When CdEuGeSe₄ (Ama2, #40) is calculated with PBE+U, the cell parameter a is 11.00 Å, the unit-cell edge length b is 10.85 Å and the cell length c is 6.748 Å. Experimentally, CdEuGeSe4 (Ama2) has a = 10.752, b = 10.627, c = 6.674 Å (293 K, X-ray diffraction, on the paper's own axes).